{"compound": "cubic double perovskite Sr2ZnMoO6", "system": "-2% isotropic strain within the (110) plane", "method": "HSE06@PBE", "computed energy band gap [eV]": 3.96, "experiment": "unstrained Sr2ZnMoO6 (I4/m): band gap = 2.7 eV (powder, diffuse reflectance)"}
{"compound": "CdTiO2Te", "space_group": "#123", "method": "MACE-MPA-0 (machine-learned potential)", "elastic stiffness constant C44 [GPa]": 15.23, "ν (Hill average)": 0.294}